| crystal | symmetry | system | experimental value | functional | remark | V/N [Å3/atom] |
|---|---|---|---|---|---|---|
| SrRu2O6 | P63/mcm | - | - | SCAN | - | 13.6 |
| tetragonal W₃Mo₄ | No. 139 | - | - | r2SCAN+D3(BJ)-ATM+SOC | - | 15.7 |
| Ba2Si3O8 | P21 | -1.5% biaxial strain in the (001) plane | unstrained Ba2Si3O8 (P21): volume = 15.67 Å³/atom (diffraction) | rigid-ion Morse (force field) | - | 15.8 |
| cubic antiperovskite Ba₃SnO | - | - | volume = 32.34 Å³/atom (diffraction) | MACE-MPA-0 (machine-learned potential) | - | 33.2 |
| monoclinic Ag₆Cu | No. 12 | - | - | PET-MAD-S 1.6 (machine-learned potential) | - | 16.6 |
| monoclinic Ca₂LaScCu₂Se₆ | No. 6 | - | - | DFT (PBEsol) | - | 23.3 |
| monoclinic Au₅In | No. 10 | - | - | DFT (r2SCAN) | - | 18.1 |
| hexagonal CaPdO₃ | No. 194 | - | - | DFT (PBEsol) | - | 12.5 |
| monoclinic TaCo | No. 11 | - | - | DFT (PBEsol) | doubtful: it relaxed to a cell whose proportions differ from the given one's by over 8% | 13.9 |
| rhombohedral LuAlB₂O₆ | No. 148 | +1.6% biaxial strain in the (0001) plane | - | DFT (PBEsol) | - | 9.6 |
| rhombohedral MnAl₂TiO₆ | No. 146 | - | - | DFT (PBEsol) | not the ground state | 9.4 |
| SnGe5S2Se4 | C2/m | - | - | PET-MAD-S 1.6 (machine-learned potential) | - | 23.4 |
| trigonal Y₂Co₄In₃ | No. 164 | - | - | PET-OMat-S (machine-learned potential) | - | 17.8 |
| orthorhombic Pb₇In₃O₂ | No. 65 | - | - | DFT (PBEsol) | - | 25.3 |
| hexagonal LiAgC₂ | No. 187 | -3% biaxial strain in the (0001) plane | - | MACE-MPA-0 (machine-learned potential) | - | 16.8 |
| trigonal Zn₂Hg₂SSe₃ | No. 156 | +0.8% biaxial strain in the (0001) plane | - | PBEsol+U | - | 24.5 |
| monoclinic PbSi₄C₄Sn | No. 8 | - | - | PET-MAD-S 1.6 (machine-learned potential) | - | 13.9 |
| rhombohedral ZrNb₃Se₈ | No. 166 | -2.4% biaxial strain in the (0001) plane | - | r2SCAN+rVV10 | - | 22.6 |
| Zr2InN | P63/mmc | -1.6% biaxial strain in the (0001) plane | - | DFT (PBEsol) | - | 16.7 |
| Ti₂AlN MAX phase | - | +1.6% uniaxial strain along [0001] | - | PET-OMat-S (machine-learned potential) | - | 13.4 |
| cubic Rb₂CuNiF₆ | No. 225 | - | - | DFT (r2SCAN) | - | 13.5 |
| cubic IrCu | No. 221 | - | - | PET-OMat-S (machine-learned potential) | - | 13.2 |
| orthorhombic Cu₄CdHgBr₈ | No. 38 | - | - | optB88-vdW | - | 27.1 |
| monoclinic ordered Sc₂Te₀.₅Se₂.₅ | No. 5 | - | - | DFT (PBEsol) | - | 24.5 |